DFT results

compound & symmetry & system & functional & lattice constant a [Å] & lattice constant b [Å] & lattice constant c [Å] & density [g/cm³] & mean distance to the nearest neighbour [Å] & shortest distance from Si to its first shell of neighbours [Å] & measured \\
\hline
orthorhombic Ca3SiO & Imma & -2% uniaxial strain along [100] & HSE06 & 6.521 & 9.442 & 6.704 & 2.644 & 2.500 & 3.090 & Ca3SiO (Imma): a = 6.67, b = 9.43, c = 6.67 Å (powder X-ray diffraction, on the paper's own axes) \\